Computed values

CdO in P63/mmc | r2SCAN meta-GGA (remark: doubtful: the gap is so narrow that the bands may be crossed or inverted) | theoretical band gap 0.14 eV [observed: CdO (Fm-3m): optical gap 2.3 eV (direct)]
cubic NiZnAs in No. 216 | DFT-LDA | enthalpy of formation -0.25 eV per atom
orthorhombic mercury monoxide, +2% biaxial strain in the (001) plane | PET-OMAD-S+D3(BJ) (machine-learned potential) | volume 15.6 Å³/atom [observed: unstrained HgO (Pnma): volume 16.07 Å³/atom (diffraction)]
monoclinic CaMg<sub>5</sub>Se<sub>6</sub> in No. 12 | r2SCAN meta-GGA | enthalpy of formation -1.59 eV per atom
orthorhombic Li<sub>2</sub>PdF<sub>3</sub>Cl in No. 38 | PET-MAD-S 1.6 (machine-learned potential) | volume 13.9 Å³/atom
WMoRu in P4/nmm | r²SCAN+SOC (remark: doubtful: it includes the strain energy of another functional's geometry) | enthalpy of formation 0.11 eV per atom
tetragonal CsRbCd<sub>2</sub>P<sub>2</sub> in No. 99, -0.8% biaxial strain in the (001) plane | DFT (PBEsol) (remark: without LO-TO splitting) | maximum zone-center phonon frequency (no LO-TO splitting) 252 cm-1
akimotoite (magnesium metasilicate) in No. 148, +4.5% shear strain between [11-20] and [0001] | HSE06 hybrid DFT | theoretical min. direct gap 8.266 eV | elastic strain energy 5.894 meV atom⁻¹ | shear stress σ<sub>s</sub> 4.800 GPa [observed: unstrained MgSiO3 (enstatite, Pbca): band gap 8.8 eV (300 K, normal-incidence specular reflectance)]
orthorhombic cobalt monoboride in No. 63 | HSE06 hybrid DFT | volume 7.5 Å³/atom [observed: CoB (Pnma): volume 7.86 Å³/atom (diffraction)]
monoclinic TeSe<sub>2</sub> in No. 12, -4.5% biaxial strain in the (100) plane | rev-vdW-DF2 | elastic strain energy 29.75 meV atom⁻¹ | ⟨σ<sub>∥</sub>⟩ (tension positive) -3.598 GPa
BaCu2P2 in P4/nmm | DFT (PBEsol) | D(E) averaged from about 0.2 eV below to about 0.2 eV above E<sub>F</sub> 0.384 states/eV per atom | isotropic shear modulus μ (Hill approximation) 51.45 GPa | polycrystalline Young's modulus (Hill) 129.4 GPa | C<sub>11</sub> 143.4 GPa | C<sub>12</sub> 69.49 GPa | C<sub>13</sub> 62.02 GPa
Zn2HfO4 in Imma | PET-MAD-S 1.6 (machine-learned potential) | volume 11.7 Å³/atom
tetragonal AlSc<sub>3</sub>Ru<sub>2</sub> in No. 123, on the lattice of MgSc3Ru2 | HSE06 hybrid DFT | D(E) averaged from about 0.2 eV below to about 0.2 eV above E<sub>F</sub> 0.445 states/eV per atom
monoclinic Cs<sub>2</sub>BaCd<sub>2</sub>Se<sub>4</sub> in No. 12, +1.2% uniaxial strain along [100] | r2SCAN meta-GGA | volume 36.1 Å³/atom
Sn3Ge4C in P3m1, at 1.5 GPa | GFN1-xTB (tight binding) (remark: without LO-TO splitting) | maximum zone-center phonon frequency (no LO-TO splitting) 676 cm-1
tetragonal KNi<sub>2</sub>Se<sub>2</sub> in No. 139, at 4 GPa | r2SCAN meta-GGA | c-axis resistivity–mean free path product 28.67 10⁻¹⁶ Ω m²